Relaxed structures from a DFT study of Bi on Mg's site in MgF2 (P42/mnm)

They can include metastable forms and reference structures, such as a clean host or a free molecule. Learned potentials proposed many of the starting structures, and made any amorphous part.

A periodic cell (BiF128Mg63, charge -3), relaxed in r2SCAN with forces of up to 0.11 eV/Å left:
192
Lattice="-9.2388 -9.2388 0 9.2388 -9.2388 0 0 -9.2388 12.1788" pbc="T T T"
F 1.418 -16.931 0.008
F -1.454 -15.191 0.007
F 3.224 -15.242 0
F 5.882 -12.456 0.031
F -1.394 -10.646 0.004
F 3.195 -10.63 0.004
Mg -0.019 -9.233 -0.001
F -1.351 -6.069 0.017
F 3.214 -6.038 0.011
Mg 4.572 -4.595 0.015
F 1.792 -3.57 0.32
Mg -2.326 -16.161 1.51
Mg 2.258 -16.209 1.52
F -3.723 -14.786 1.522
F 0.924 -14.702 1.538
F 3.668 -12.961 1.539
F -0.909 -12.93 1.519
Mg -2.323 -11.558 1.518
Mg 6.935 -11.58 1.544
Mg 2.297 -11.549 1.52
F -3.677 -10.127 1.502
F 0.907 -10.14 1.519
F -5.489 -8.311 1.548
F -0.921 -8.347 1.533
F 3.686 -8.338 1.509
Mg -2.297 -6.915 1.517
Mg 2.292 -6.932 1.518
F -3.709 -5.527 1.527
F -5.354 -12.917 1.609
Mg -6.789 -11.539 1.609
F 5.476 -10.158 1.562
F 0.855 -5.625 1.553
F -1.009 -3.882 1.578
F -1.046 -17.538 1.704
F -7.629 -9.963 2.189
Mg 0.039 -18.521 2.988
F 3.221 -15.268 3.048
Mg -0.01 -13.852 3.047
Mg 4.601 -13.873 3.032
F -1.392 -10.639 3.031
Mg -4.601 -9.25 3.045
Mg -0.005 -9.238 3.047
Mg 4.602 -9.235 3.048
F -3.22 -7.832 3.046
F 3.23 -6.035 3.043
Mg 0.021 -4.651 3.044
F -3.299 -17.03 3.064
F 1.272 -16.906 3.106
F -1.437 -15.209 3.055
Mg -4.581 -13.88 3.086
F -7.789 -12.519 3.099
F -3.172 -12.476 3.074
F 5.981 -12.466 3.075
F 1.374 -12.432 3.05
F 3.196 -10.637 3.051
F 1.407 -7.862 3.051
F -1.393 -6.061 3.082
F -5.662 -10.868 3.212
F 7.822 -10.663 3.189
F 3.67 -17.587 4.548
Mg -2.292 -16.19 4.546
F -0.923 -17.589 4.58
Mg 2.276 -16.156 4.564
F -3.686 -14.778 4.6
F 5.521 -14.775 4.552
F 0.912 -14.714 4.589
F -5.548 -13.035 4.617
F 3.687 -12.961 4.552
F 8.311 -12.985 4.569
F -0.916 -12.934 4.575
Mg 2.295 -11.551 4.577
Mg 6.908 -11.573 4.599
Mg -6.906 -11.549 4.565
Mg -2.303 -11.529 4.56
F 5.505 -10.158 4.574
F -3.62 -10.064 4.603
F 0.904 -10.143 4.557
F -0.921 -8.341 4.565
F 3.688 -8.341 4.571
Mg -2.316 -6.939 4.578
Mg 2.313 -6.931 4.56
F 0.914 -5.55 4.583
F 0.931 -19.403 4.665
F -1.406 -19.897 6.1
Mg -0.015 -18.488 6.078
Mg 4.598 -18.452 6.077
F -3.24 -17.072 6.065
F 1.365 -17.06 6.097
F 5.978 -17.037 6.089
F -5.993 -15.289 6.083
F -1.404 -15.274 6.074
F 3.203 -15.275 6.071
F 7.824 -15.247 6.089
Mg -4.614 -13.876 6.109
Mg 4.606 -13.881 6.062
Mg 9.233 -13.855 6.08
Mg -0.014 -13.846 6.103
F -7.84 -12.461 6.084
F 6.003 -12.475 6.103
F -3.256 -12.439 6.058
F 1.385 -12.447 6.08
F -5.992 -10.657 6.105
F -1.395 -10.652 6.063
F 3.237 -10.648 6.065
Mg -0.005 -9.234 6.099
Mg 4.615 -9.242 6.088
F 1.397 -7.826 6.061
F 3.696 -12.993 7.53
F 0.921 -10.144 7.526
F -0.946 -8.326 7.545
F -0.883 -22.127 7.578
Mg -2.316 -20.782 7.614
Mg 2.291 -20.79 7.599
F 0.901 -19.382 7.618
F -3.635 -19.332 7.573
F -5.53 -17.585 7.6
F -0.942 -17.617 7.589
F 3.646 -17.561 7.586
Mg -6.926 -16.156 7.592
Mg -2.323 -16.203 7.592
Mg 6.924 -16.162 7.634
Mg 2.268 -16.143 7.607
F -3.701 -14.77 7.619
F 0.863 -14.781 7.599
F 5.482 -14.778 7.577
F -8.331 -14.736 7.589
F -5.58 -12.982 7.596
F -0.982 -12.974 7.584
Mg -2.351 -11.529 7.57
Mg 2.327 -11.52 7.625
F -3.731 -10.096 7.586
F -7.847 -16.982 9.03
F 7.659 -15.002 9.042
F 1.491 -12.611 8.979
F -3.38 -12.385 9.03
F 3.528 -10.86 9.006
F -1.41 -10.694 9.013
Mg -0.021 -23.078 9.118
F -3.219 -21.693 9.122
F 1.376 -21.672 9.125
F -1.396 -19.885 9.14
F 3.174 -19.857 9.107
Mg -4.626 -18.51 9.137
Mg -0.02 -18.467 9.131
Mg 4.569 -18.443 9.112
F -3.234 -17.081 9.127
F 1.37 -17.065 9.137
F 5.899 -16.999 9.109
F -1.331 -15.396 9.052
F -6.024 -15.255 9.12
F 3.194 -15.259 9.123
Mg -4.655 -13.866 9.134
Mg 4.584 -13.83 9.101
Mg -0.081 -13.812 9.155
Mg 0.005 -9.224 9.225
F 1.509 -10.038 10.051
F 8.338 -17.101 10.179
F -1.487 -13.38 10.486
F 0.911 -23.946 10.618
F 3.672 -22.183 10.643
Mg 2.299 -20.776 10.65
F 5.393 -19.422 10.587
F -5.508 -17.553 10.627
Mg -7.003 -16.221 10.646
Mg -2.294 -16.115 10.643
Mg 6.88 -16.072 10.624
F -3.762 -14.792 10.638
F 3.688 -12.983 10.641
Mg -2.404 -11.592 10.612
F -0.903 -22.152 10.664
Mg -2.321 -20.787 10.659
F -3.664 -19.358 10.674
F 0.899 -19.377 10.653
F -0.931 -17.582 10.658
F 3.658 -17.556 10.661
Mg 2.276 -16.132 10.659
F 0.873 -14.732 10.652
F 5.469 -14.73 10.659
Mg 2.211 -11.661 10.696
F 0.266 -12.049 11.002
F 5.989 -17.051 12.146
Mg -0.001 -13.719 12.147
Mg 0.007 -23.115 12.171
Mg 4.58 -23.119 12.173
F -3.219 -21.7 12.17
F 1.381 -21.675 12.173
F -5.955 -19.942 12.172
Mg -4.658 -18.46 12.165
Mg 4.639 -18.496 12.164
F -3.221 -17.059 12.172
F 1.38 -17.082 12.167
Bi -0.499 -10.111 12.155

A periodic cell (BiF128Mg63, charge -2, atomic moments summing to 0.7 μB), relaxed in r2SCAN:
192
Lattice="-9.2388 -9.2388 0 9.2388 -9.2388 0 0 -9.2388 12.1788" pbc="T T T"
F 1.429 -16.915 0.008
F -1.421 -15.228 -0.001
Mg -4.658 -13.819 0.013
F 5.939 -12.47 0.031
F 1.402 -12.448 0
F -6.008 -10.681 0.018
F -1.383 -10.638 0.008
F 3.211 -10.63 0.005
Mg -0.001 -9.229 -0.001
F -3.224 -7.824 0.003
F -1.359 -6.031 0.018
F 3.242 -6.039 0.01
Mg -4.638 -4.64 0
F 1.886 -3.653 0.312
Mg 2.286 -16.19 1.513
Mg -2.32 -16.145 1.529
F -3.709 -14.788 1.513
F 3.69 -12.952 1.536
F -0.897 -12.937 1.514
Mg -2.309 -11.557 1.52
Mg 2.309 -11.546 1.526
F -3.684 -10.142 1.515
F 0.92 -10.137 1.515
F -0.906 -8.33 1.526
F 3.701 -8.324 1.512
Mg -2.288 -6.908 1.514
Mg 2.303 -6.919 1.516
F -3.702 -5.523 1.532
F 0.925 -14.724 1.554
F -5.278 -12.886 1.633
Mg -6.75 -11.617 1.626
Mg 6.89 -11.57 1.553
F 5.466 -10.162 1.568
F -5.517 -8.342 1.554
F 0.839 -5.631 1.55
F -0.907 -3.738 1.556
F -1.029 -17.515 1.784
F -8.014 -10.28 2.024
F 3.225 -15.268 3.046
Mg 4.605 -13.871 3.039
Mg -0.004 -13.846 3.049
F -1.38 -10.632 3.034
Mg 0.009 -9.229 3.032
F 1.424 -7.853 3.048
F -3.206 -7.824 3.04
F 3.24 -6.016 3.043
Mg 0.031 -4.638 3.043
Mg 0.034 -18.503 3.089
F -3.292 -17.028 3.075
F 1.382 -17.036 3.09
F -1.436 -15.2 3.072
Mg -4.542 -13.893 3.095
F -7.71 -12.604 3.131
F -3.139 -12.483 3.084
F 5.996 -12.475 3.077
F 1.386 -12.437 3.051
F 7.823 -10.655 3.141
F 3.2 -10.63 3.057
Mg -4.581 -9.234 3.051
Mg 4.598 -9.225 3.057
F -1.406 -6.011 3.065
F -5.807 -10.74 3.172
F 0.912 -10.138 4.546
F -0.909 -8.315 4.543
F -0.902 -17.582 4.613
F 3.715 -17.57 4.567
Mg -2.288 -16.192 4.566
Mg 2.305 -16.169 4.568
F -3.675 -14.784 4.615
F 0.914 -14.754 4.572
F 5.521 -14.766 4.562
F -5.483 -12.982 4.609
F 3.692 -12.956 4.556
F 8.338 -12.957 4.565
F -0.892 -12.933 4.583
Mg -6.893 -11.564 4.587
Mg 6.921 -11.561 4.591
Mg -2.281 -11.531 4.571
Mg 2.3 -11.549 4.578
F 5.513 -10.153 4.574
F -3.633 -10.096 4.589
F 3.692 -8.334 4.582
Mg -2.309 -6.915 4.567
Mg 2.321 -6.917 4.559
F 0.901 -5.56 4.586
F 0.949 -19.403 4.667
Mg 0.004 -23.084 6.081
F -1.394 -19.891 6.099
Mg 0.01 -18.492 6.111
Mg 4.627 -18.463 6.085
F -3.232 -17.087 6.076
F 1.394 -17.072 6.101
F 6 -17.04 6.079
F -5.989 -15.26 6.075
F -1.393 -15.282 6.091
F 3.217 -15.269 6.079
F 7.828 -15.231 6.082
Mg -4.591 -13.859 6.114
Mg -0.001 -13.864 6.093
Mg 4.608 -13.861 6.074
F -7.82 -12.463 6.098
F 1.394 -12.458 6.086
F 6.011 -12.46 6.099
F -3.219 -12.436 6.082
F -5.976 -10.656 6.112
F 3.231 -10.653 6.08
F -1.381 -10.632 6.073
Mg 0.007 -9.215 6.056
Mg 4.612 -9.248 6.096
F 1.407 -7.814 6.066
F 0.923 -10.132 7.506
F -0.936 -8.311 7.519
F -0.884 -22.14 7.588
Mg -2.305 -20.778 7.617
Mg 2.317 -20.788 7.612
F 0.924 -19.385 7.633
F -3.653 -19.35 7.589
F -5.53 -17.576 7.608
F -0.924 -17.613 7.608
F 3.674 -17.572 7.591
Mg -2.324 -16.214 7.602
Mg 2.3 -16.155 7.612
Mg -6.909 -16.135 7.588
Mg 6.92 -16.147 7.612
F -3.698 -14.78 7.622
F 0.893 -14.786 7.596
F 5.508 -14.751 7.586
F -8.313 -14.721 7.587
F -5.553 -12.976 7.607
F -0.952 -12.975 7.583
F 3.687 -12.983 7.56
Mg -2.306 -11.525 7.592
Mg 2.309 -11.538 7.634
F -3.691 -10.099 7.601
F -7.871 -16.948 9.027
F -3.332 -12.407 9.041
F 3.438 -10.811 9.047
Mg -0.001 -23.072 9.12
F -3.208 -21.69 9.124
F 1.4 -21.675 9.133
F -1.386 -19.879 9.143
F 3.207 -19.862 9.121
Mg -4.626 -18.512 9.141
Mg -0.001 -18.469 9.143
Mg 4.598 -18.449 9.12
F -3.231 -17.091 9.142
F 1.393 -17.066 9.141
F 5.904 -16.982 9.095
F -1.344 -15.387 9.066
F -6.008 -15.256 9.131
F 3.217 -15.256 9.127
F 7.736 -15.086 9.063
Mg -4.637 -13.871 9.136
Mg -0.057 -13.873 9.12
Mg 4.601 -13.825 9.112
F 1.419 -12.553 9.055
F -1.373 -10.688 9.084
Mg 0.034 -9.189 9.072
F 1.376 -10.005 10.118
F 8.245 -17.304 10.224
F -1.336 -13.309 10.497
F 0.921 -23.956 10.621
F 5.445 -19.419 10.603
F -5.517 -17.568 10.633
Mg -6.98 -16.211 10.646
Mg 6.893 -16.079 10.616
F -3.717 -14.767 10.642
F 0.902 -14.728 10.645
F 3.711 -12.949 10.632
Mg -2.399 -11.636 10.614
F -0.894 -22.162 10.663
F 3.703 -22.177 10.65
Mg -2.306 -20.784 10.661
Mg 2.315 -20.779 10.657
F -3.679 -19.374 10.68
F 0.916 -19.379 10.66
F -0.915 -17.575 10.665
F 3.691 -17.556 10.664
Mg -2.29 -16.132 10.655
Mg 2.302 -16.135 10.661
F 5.492 -14.728 10.664
Mg 2.213 -11.619 10.706
F 0.282 -11.878 11.29
Bi -0.544 -9.932 12.143
Mg 0.022 -23.12 12.174
F -3.198 -21.703 12.168
Mg -4.656 -18.473 12.174
Mg 4.639 -18.49 12.172
F 1.401 -17.077 12.166
F 6.047 -17.089 12.156
F -5.987 -15.244 12.176
Mg 0.047 -13.728 12.15

A periodic cell (BiF128Mg63, atomic moments summing to 0.7 μB), relaxed in r2SCAN with forces of up to 0.15 eV/Å left:
192
Lattice="-9.2388 -9.2388 0 9.2388 -9.2388 0 0 -9.2388 12.1788" pbc="T T T"
Bi 0.001 -18.476 0.004
F -1.408 -15.292 0
F 3.247 -15.201 -0.001
F -3.212 -12.47 0
F 1.408 -12.487 0
F -1.388 -10.65 0
F 3.218 -10.657 0
F -6.049 -10.592 -0.001
Mg 4.612 -9.258 -0.001
Mg -4.613 -9.216 -0.001
Mg 0 -9.238 0
F 6.049 -7.883 0
F -7.483 -7.821 0
F -3.218 -7.818 0
F 1.387 -7.825 -0.001
F -1.409 -5.988 -0.001
F 3.212 -6.004 -0.001
Mg -4.62 -4.618 0
Mg -0.001 -4.591 0.001
Mg 4.619 -4.618 -0.001
F -3.248 -3.272 0
F 1.407 -3.181 -0.001
F -3.721 -14.768 1.514
F 0.911 -14.802 1.518
F -0.906 -12.971 1.516
F -5.518 -12.946 1.514
F 3.718 -12.946 1.538
Mg -2.303 -11.559 1.515
Mg 2.307 -11.56 1.522
F -3.702 -10.155 1.507
F 0.912 -10.155 1.506
F -0.912 -8.32 1.506
F 3.701 -8.319 1.507
Mg -2.307 -6.915 1.522
Mg 2.303 -6.915 1.514
F -3.719 -5.529 1.538
F 0.907 -5.503 1.519
F -0.911 -3.671 1.522
Mg -2.346 -16.163 1.556
Mg 2.397 -16.115 1.58
Mg -6.892 -11.55 1.556
Mg 6.843 -11.598 1.579
F 5.473 -10.169 1.565
F -5.472 -8.305 1.566
F -1.067 -17.595 1.94
F -8.169 -10.118 1.942
Mg -4.62 -13.856 3.048
Mg 0 -13.875 3.048
F -3.218 -12.461 3.034
F 1.404 -12.482 3.035
F -1.397 -10.641 3.026
F 3.204 -10.641 3.044
Mg 0 -9.237 3.008
F -3.204 -7.834 3.043
F 1.397 -7.834 3.025
F -1.403 -5.993 3.035
F 3.22 -6.014 3.033
F -3.315 -17.02 3.087
F 1.396 -17.029 3.083
F -1.432 -15.229 3.07
F 3.236 -15.237 3.097
Mg 4.62 -13.857 3.065
F -7.805 -12.486 3.07
F 6.004 -12.477 3.097
F -5.924 -10.695 3.089
F 7.841 -10.683 3.083
Mg -4.584 -9.251 3.059
Mg 4.583 -9.226 3.057
Mg 0.001 -4.6 3.052
Mg 0.001 -18.477 3.267
F 0.912 -10.157 4.512
F -0.912 -8.318 4.513
Mg 2.307 -6.919 4.55
F 3.704 -17.579 4.566
Mg -2.331 -16.158 4.587
Mg 2.312 -16.169 4.603
F -3.711 -14.753 4.571
F 0.909 -14.771 4.577
F 5.53 -14.766 4.575
F -5.528 -12.962 4.573
F -0.902 -12.945 4.562
F 3.707 -12.948 4.575
F 8.329 -12.939 4.579
Mg -6.91 -11.557 4.588
Mg -2.304 -11.556 4.551
Mg 2.307 -11.558 4.559
Mg 6.926 -11.543 4.603
F -3.679 -10.14 4.58
F 5.533 -10.134 4.566
F 3.681 -8.335 4.579
Mg -2.307 -6.916 4.558
F 0.905 -5.532 4.564
F 0.933 -19.394 4.704
F -0.934 -17.559 4.703
Mg 0 -9.238 5.992
F -1.395 -19.879 6.121
F -3.239 -17.062 6.107
F 1.391 -17.071 6.119
F 6 -17.062 6.069
F -6.015 -15.258 6.073
F 3.22 -15.257 6.105
F -1.407 -15.243 6.099
F 7.832 -15.243 6.075
Mg -4.619 -13.857 6.087
Mg 0 -13.856 6.089
Mg 4.618 -13.857 6.091
F -7.832 -12.471 6.102
F -3.221 -12.456 6.072
F 1.407 -12.469 6.077
F 6.015 -12.455 6.104
F -6 -10.652 6.109
F 3.238 -10.651 6.069
F -1.392 -10.641 6.058
Mg -4.62 -9.237 6.089
Mg 4.619 -9.237 6.089
F 1.394 -7.835 6.056
Mg 0 -4.618 6.089
Mg -0.001 -18.476 6.185
F 0.934 -10.154 7.474
F -0.933 -8.32 7.474
F -0.906 -22.183 7.613
Mg -2.307 -20.795 7.628
Mg 2.307 -20.798 7.619
F -3.682 -19.379 7.599
F -5.533 -17.58 7.612
F 3.68 -17.573 7.597
Mg -6.926 -16.171 7.575
Mg -2.307 -16.154 7.617
Mg 2.304 -16.157 7.627
Mg 6.91 -16.157 7.589
F -8.329 -14.775 7.598
F -3.707 -14.765 7.602
F 0.902 -14.768 7.615
F 5.528 -14.752 7.604
F 3.71 -12.96 7.606
F -5.53 -12.947 7.602
F -0.909 -12.941 7.6
Mg 2.33 -11.555 7.59
Mg -2.312 -11.544 7.575
F -3.705 -10.134 7.611
F 0.912 -19.395 7.665
F -0.912 -17.557 7.665
Mg 0 -9.238 8.911
Mg -0.001 -23.114 9.125
F -3.22 -21.699 9.144
F 1.403 -21.721 9.143
F 3.204 -19.879 9.135
Mg -4.584 -18.487 9.121
Mg 4.583 -18.463 9.119
F -3.204 -17.072 9.133
F -7.842 -17.031 9.095
F 5.927 -17.021 9.088
F 3.218 -15.253 9.143
F -6.005 -15.236 9.08
F -1.405 -15.231 9.143
F 7.806 -15.23 9.108
Mg -4.62 -13.856 9.113
Mg 4.619 -13.857 9.129
Mg 0 -13.838 9.129
F -3.236 -12.476 9.08
F 1.431 -12.483 9.107
F -1.397 -10.684 9.095
F 3.311 -10.691 9.091
F -1.398 -19.88 9.153
Mg 0 -18.476 9.17
F 1.397 -17.072 9.152
F 8.171 -17.598 10.239
F 1.063 -10.118 10.242
F 3.719 -22.184 10.64
F 5.471 -19.408 10.612
F -5.474 -17.544 10.613
Mg 6.892 -16.165 10.622
Mg -6.842 -16.115 10.598
F -3.719 -14.767 10.64
Mg -2.397 -11.597 10.598
Mg 2.345 -11.549 10.622
F 0.91 -24.042 10.655
F -0.907 -22.211 10.658
Mg -2.304 -20.799 10.664
Mg 2.306 -20.799 10.656
F -3.702 -19.395 10.671
F 0.912 -19.394 10.673
F -0.912 -17.558 10.673
F 3.701 -17.558 10.671
Mg -2.308 -16.154 10.656
Mg 2.303 -16.154 10.663
F 5.518 -14.768 10.663
F 0.907 -14.741 10.661
F -0.912 -12.91 10.659
F 3.72 -12.945 10.663
Mg 0 -23.122 12.176
F 7.484 -19.892 12.177

A periodic cell (BiF128Mg63, charge +2, atomic moments summing to 0.9 μB), relaxed in r2SCAN with forces of up to 0.23 eV/Å left:
192
Lattice="-9.2388 -9.2388 0 9.2388 -9.2388 0 0 -9.2388 12.1788" pbc="T T T"
F -1.318 -15.397 0.001
Mg 0.018 -13.863 0
F -3.226 -12.465 0
F 1.419 -12.486 -0.001
F 3.244 -10.66 0
F -6.128 -10.57 0
F -1.4 -10.649 -0.001
Mg 4.619 -9.257 0
Mg -4.612 -9.226 0
Mg 0.002 -9.24 0
Bi 9.213 -9.216 -0.001
F 6.15 -7.919 0
F -3.238 -7.821 0
F 1.406 -7.834 0
F -7.73 -7.75 -0.001
F -6.009 -6.012 -0.001
F -1.414 -5.996 0
F 3.226 -6.011 -0.001
Mg -4.617 -4.621 0
Mg -0.011 -4.62 0
Mg 4.613 -4.612 0
F -3.227 -3.228 0
F 1.332 -3.103 -0.001
F -1.494 -1.501 0.001
F 0.92 -14.802 1.524
F -3.73 -14.747 1.506
F -5.515 -12.962 1.512
F -0.927 -12.997 1.508
F 3.721 -12.961 1.533
Mg -2.308 -11.551 1.515
Mg 2.314 -11.554 1.519
F -3.744 -10.166 1.511
F 0.919 -10.157 1.502
F 5.559 -10.157 1.526
F -5.549 -8.32 1.524
F -0.915 -8.324 1.503
F 3.753 -8.312 1.508
Mg -2.309 -6.926 1.519
Mg 2.312 -6.927 1.515
F -3.718 -5.519 1.533
F 0.929 -5.487 1.51
F -0.918 -3.684 1.525
Mg -2.391 -16.09 1.561
Mg 2.417 -16.07 1.609
Mg 6.829 -11.652 1.61
Mg -6.857 -11.615 1.552
F -0.947 -17.534 1.718
F -8.31 -10.166 1.671
F 1.394 -17.091 3.029
F -3.223 -12.466 3.027
F 1.409 -12.479 3.028
F -7.842 -12.438 3.048
F -6.035 -10.634 3.05
F -1.399 -10.645 3.022
F 3.238 -10.649 3.028
F 7.85 -10.632 3.031
Mg 0.002 -9.24 3.003
F -3.234 -7.831 3.029
F 1.405 -7.835 3.022
F -1.405 -6.001 3.029
F 3.228 -6.014 3.027
F -3.212 -17.075 3.054
F -1.402 -15.269 3.053
F 3.236 -15.245 3.125
Mg -4.62 -13.857 3.062
Mg 0.001 -13.857 3.053
Mg 4.621 -13.86 3.08
F 6.005 -12.474 3.124
Mg -4.612 -9.24 3.053
Mg 4.614 -9.239 3.053
Mg 0.002 -4.622 3.053
Mg 0.006 -18.485 3.274
Mg -2.308 -11.552 4.544
Mg 2.315 -11.555 4.549
F 0.92 -10.157 4.51
F -0.915 -8.322 4.51
Mg -2.312 -6.925 4.548
Mg 2.314 -6.927 4.544
F 3.69 -17.581 4.565
Mg -2.323 -16.155 4.609
Mg 2.307 -16.175 4.619
F -3.709 -14.768 4.56
F 0.899 -14.793 4.564
F 5.533 -14.771 4.58
F -0.911 -12.955 4.561
F -5.528 -12.948 4.56
F 3.708 -12.948 4.58
F 8.342 -12.927 4.566
Mg -6.913 -11.563 4.606
Mg 6.935 -11.545 4.619
F -3.712 -10.154 4.561
F 5.553 -10.136 4.564
F 3.716 -8.326 4.562
F 0.916 -5.523 4.561
F 0.925 -19.403 4.671
F -0.921 -17.558 4.666
Mg 0.002 -9.239 5.983
F -1.393 -19.872 6.12
F -3.226 -17.076 6.111
F 1.394 -17.085 6.119
F -6.017 -15.259 6.065
F -1.4 -15.251 6.11
F 3.22 -15.259 6.114
Mg -4.618 -13.858 6.086
Mg 0.002 -13.859 6.09
Mg 4.62 -13.859 6.093
F -7.833 -12.47 6.11
F -3.217 -12.459 6.064
F 1.405 -12.469 6.069
F 6.02 -12.459 6.114
F -6.008 -10.644 6.11
F -1.391 -10.633 6.059
F 3.231 -10.644 6.069
Mg -4.618 -9.24 6.089
Mg 4.621 -9.24 6.09
F -3.228 -7.837 6.067
F 1.396 -7.846 6.059
F -1.402 -6.011 6.068
Mg 0.002 -4.621 6.089
Mg 0 -18.478 6.196
F 0.926 -10.162 7.508
F -0.92 -8.317 7.512
F -0.912 -22.194 7.617
Mg -2.31 -20.792 7.635
Mg 2.315 -20.793 7.629
F -3.713 -19.394 7.619
F -5.548 -17.582 7.614
F 3.714 -17.566 7.616
Mg -6.931 -16.174 7.56
Mg -2.311 -16.164 7.63
Mg 2.312 -16.167 7.635
Mg 6.916 -16.155 7.57
F -8.34 -14.793 7.613
F -3.705 -14.77 7.597
F 0.916 -14.762 7.619
F 5.529 -14.769 7.618
F -5.53 -12.947 7.599
F -0.896 -12.927 7.613
F 3.71 -12.949 7.619
Mg 2.326 -11.562 7.573
Mg -2.304 -11.544 7.56
F -3.685 -10.136 7.614
F 0.919 -19.396 7.668
F -0.916 -17.562 7.669
Mg 0.006 -9.244 8.905
Mg 0.001 -23.096 9.125
Mg -4.612 -18.479 9.127
Mg 4.614 -18.478 9.125
F -7.843 -17.09 9.149
F 6.027 -17.076 9.124
F 7.837 -15.27 9.126
F -6.002 -15.244 9.054
Mg -4.617 -13.859 9.098
Mg 0.002 -13.86 9.126
Mg 4.619 -13.858 9.117
F -3.233 -12.473 9.055
F 1.396 -12.438 9.13
F -1.387 -10.632 9.148
F 3.204 -10.634 9.13
F -3.224 -21.706 9.151
F 1.408 -21.718 9.15
F -1.4 -19.885 9.157
F 3.237 -19.887 9.15
Mg 0.002 -18.48 9.175
F -3.234 -17.07 9.15
F 1.405 -17.076 9.157
F 3.228 -15.254 9.151
F -1.405 -15.24 9.15
F 8.292 -17.533 10.461
F 0.929 -10.165 10.508
F 3.722 -22.199 10.645
Mg -6.821 -16.07 10.568
Mg 6.848 -16.091 10.618
F -3.717 -14.758 10.645
Mg -2.409 -11.651 10.57
Mg 2.381 -11.615 10.626
F 0.92 -24.041 10.653
F -0.927 -22.236 10.671
Mg -2.308 -20.792 10.664
Mg 2.314 -20.794 10.659
F -3.745 -19.406 10.668
F 0.919 -19.396 10.676
F 5.559 -19.396 10.653
F -5.549 -17.559 10.655
F -0.914 -17.562 10.676
F 3.752 -17.552 10.67
Mg -2.309 -16.165 10.66
Mg 2.311 -16.168 10.664
F 0.929 -14.727 10.668
F 5.509 -14.748 10.673
F 3.724 -12.963 10.666
F -0.918 -12.922 10.655
